Simulation summary

According to r²SCAN, cubic KCaCoH₆ in F-43m has a static dielectric constant κ of 10. According to r²SCAN, rhombohedral Tl₂Ba₂O₃ in R-3m has a ΔEf of -1.7 eV per atom. Measurements on YCd3 (Fm-3m) find a volume of 25.45 Å³/atom (diffraction). At the GGA-PBEsol level, cubic YCd₃ in Fm-3m shows an average volume per atom of 22 Å^3/atom. According to r2SCAN+rVV10, hexagonal InTaS₂ in P-6m2 has a ΔEf of -1.0 eV per atom. According to r²SCAN, orthorhombic CaCr₂B₆ in Immm has an average volume per atom of 9 Å^3/atom. At the r2SCAN+rVV10, averaged at 300 K level, tetragonal CdMnSe₂ in P-4m2 shows a mean hole effective mass mh* of 2.52 mₑ. According to HSE06+D3, triclinic CdAlCl₄ in P-1 has an average volume per atom of 27 Å^3/atom. At the an independent-particle absorption spectrum (r2SCAN+rVV10, shifted to HSE06's gap) level, tetragonal InSn₂Cl₅ in I4/mcm shows a birefringence (λ = 589 nm) of 0.094, an index of refraction at 589 nm of 2.36 and a calculated absorption onset offset E_onset − Eg of 0.16 eV. At the r²SCAN level, Pd3HgTl2 in P6/mmm shows a calculated band gap of 0.0 eV. According to r²SCAN, monoclinic SnRe₂O₉ in C2/c has a high-frequency relative permittivity of 3.16, a lowest zone-center optical phonon frequency of 34 cm^-1 and an ω_max(Γ) with LO–TO splitting of 1059 cm^-1. According to r²SCAN, rhombohedral InCrHf₂Se₆ in R-3 has a calculated band gap of 0.9 eV. At the r2SCAN+rVV10 level, orthorhombic TaOI₂F in Immm shows a ΔEf of -1.9 eV per atom. At the r2SCAN+rVV10 level, monoclinic Li₃Be₂I₇ in C2/m shows a ΔEf of -1.0 eV per atom. At the HSE level, orthorhombic GeNCl in Pmmn shows a calculated band gap of 3.1 eV. According to r²SCAN, cubic thorium(IV) selenide in Fm-3m has a net magnetic moment μ of 0.0 Bohr magnetons per atom. At the r²SCAN level, rock-salt CaSe in Fm-3m shows a net magnetic moment μ of 0.0 Bohr magnetons per atom. At the r2SCAN+rVV10 level, tetragonal CsCaSb in P4/nmm shows an electric field gradient Vzz at the Ca site of 1.73 10²¹ V/m², a Ca quadrupolar asymmetry parameter ηQ of 0.00, a highest nuclear quadrupole resonance frequency of calcium-43 of 0.37 MHz and a calcium-43 nuclear quadrupole coupling constant of 1.71 MHz. According to a learned potential, harmonic, on a structure that the potential relaxed and DFT didn't, monoclinic Pb₂SnF₆ in P2/c has a frequency of the softest zone-centre optic mode with a machine-learning interatomic potential (negative when imaginary) of 25 cm^-1, a maximum phonon frequency at Γ from a machine-learned interatomic potential (no NAC) of 456 cm^-1, a lowest phonon frequency at cell-doubling wavevectors from a machine-learning potential (negative if imaginary) of 11 cm^-1, a wavenumber of the largest imaginary mode from a machine-learned force field (written as negative, 0 if absent) of 0 cm^-1, an upper limit of the phonon spectrum predicted by an ML potential of 463 cm^-1 and a ⟨ωph⟩ (ML potential) of 172 cm^-1. According to r2SCAN+rVV10, tetragonal cuprous aluminum tetrabromide in P-42c has an electric field gradient Vzz at the Br site of 25.57 10²¹ V/m², a Br quadrupolar asymmetry parameter ηQ of 0.81, a pure quadrupole resonance frequency of Br-79 of 105.5 MHz and a ⁷⁹Br nuclear quadrupole coupling constant of 190.9 MHz. According to r²SCAN, trigonal AgBe₃AlS₅ in P3m1 has a volumetric mass density of 3.35 g/cm^3 and an E_coh of 4.32 eV per atom. According to r²SCAN, zinc-blende lithium fluoride in F-43m has a piezoelectric d coefficient for hydrostatic loading of 0.0 pC/N, a highest piezoelectric charge constant in shear of 13.9 pC/N and a maximum thickness-shear mode (TSM) coupling k² of 16.2 %. At the r2SCAN, of the electrons alone, at long wavelengths level, orthorhombic trisodium niobate in Pmn2₁ shows a refractive index n of 1.599 and a birefringence of 0.027. At the r²SCAN level, orthorhombic KTaSiO₅ in Pba2 shows a net magnetic moment μ of 0.0 Bohr magnetons per atom. According to derived from harmonic phonons (r2SCAN+U, with PBE+U's Born charges), Li2NiF4 in Pbam has a harmonic volumetric heat capacity at 298 K (r2SCAN+U) of 3.48 MJ/(m³·K). At the r2SCAN+rVV10 level, rhombohedral RbPaCl₆ in R-3 (remark: with a line 94% as strong at 137 cm⁻¹) shows a frequency of the most intense Raman mode in the 120–400 cm⁻¹ range of 341 cm^-1. At the vdW-DF3-opt2 level, rhombohedral Li₃Ag₃H₂ in R-3m shows a volumetric mass density of 5.81 g/cm^3, an energy relative to competing phases of 44 meV/atom and an electronic density of states at the Fermi level N(EF) of 0.15 per eV per atom. According to isotropic Eliashberg theory in PBEsol, tetragonal Sc₂IrIn in P4/mmm has an isotropic Migdal–Eliashberg critical temperature of 0.0 K. According to r²SCAN, trigonal PdTe₅ in P-3m1 has a volumetric mass density of 7.19 g/cm^3, an energy relative to competing phases of 67 meV/atom, an E_coh of 2.68 eV per atom and an electronic density of states at the Fermi level N(EF) of 0.39 per eV per atom. Experimentally, SrLa4Ti4O15 (P-3c1) has a static permittivity of 43.7 (ceramic, microwave frequency, 98.9% dense). At the r²SCAN level, trigonal SrLa₄Ti₄O₁₅ in P321 shows a static dielectric constant κ of 83. At the r2SCAN+rVV10 level, monoclinic iridium tribromide in C2/m shows a lowest zone-center optical phonon frequency of 81 cm^-1 and an ω_max(Γ) with LO–TO splitting of 230 cm^-1. At the rev-vdW-DF2 level, monoclinic RbNbOI₄ in C2 shows a volumetric mass density of 4.95 g/cm^3 and an energy relative to competing phases of 14 meV/atom. According to a calculation of effective masses (r2SCAN on HSE06+D3's structure, without spin-orbit coupling), hexagonal CdHSBr in P6₃mc has a mean hole effective mass mh* of 1.22 mₑ, a m*_DOS,e of 0.28 mₑ, a smallest principal value of the conduction-band effective mass tensor of 0.25 mₑ, a largest principal value of the conduction-band effective mass tensor of 0.35 mₑ, an energy separation to the next conduction band at the CBM of 1.26 eV and a valence-band DOS effective mass of 7.58 mₑ.